Simulation summary

formula, symmetry, method, volume [Å3/atom], measured
Ge1 In1 Sb1, P213, BEEF-vdW, 29.0, -
lithium niobium oxide (LiNbO2), P63/mmc, LDA, 9.2, volume = 9.66 Å³/atom (diffraction)
niobium sulfide (NbS2), R-3m, HSE06+D3(BJ), 18.3, -
sodium silver chloride (Na2AgCl3), Immm, HSE06, 22.4, -